DFT results

Compound, Space group, Case, Method, Computed band gap [eV], measured
SiP, #8, -, rVV10, 0.30, SiP (Cmc21): band gap = 1.71 eV
MgSc3O, #221, "+3% shear, axes [110] and [001]", r2SCAN-L, 0.00, -
B7N5P2, #119, at a pressure of 5 GPa, r2SCAN, 0.89, -
KNa2Au3SbP, R3m, -1.6% biaxial strain in the (0001) plane, PBEsol, 0.00, -
RbMg4Sb3, #123, at a pressure of 4 GPa, PBEsol, 0.31, -
KHF2, #166, -, HSE06, 8.74, -
SrCuP, #187, -, rSCAN, 0.00, -
AuSnSb2, #65, at a pressure of 2 GPa, rev-vdW-DF2, 0.00, -
Hf3Zr3As3PN2, #8, -, r2SCAN, 0.00, -
GaBP2, #160, +0.5% equibiaxial strain in (10-10), HSE06, 1.12, -
Na3TeO3F3, R3, -, RS-DDH, 6.95, -
AgLiCdO2, #156, -, r2SCAN, 0.00, -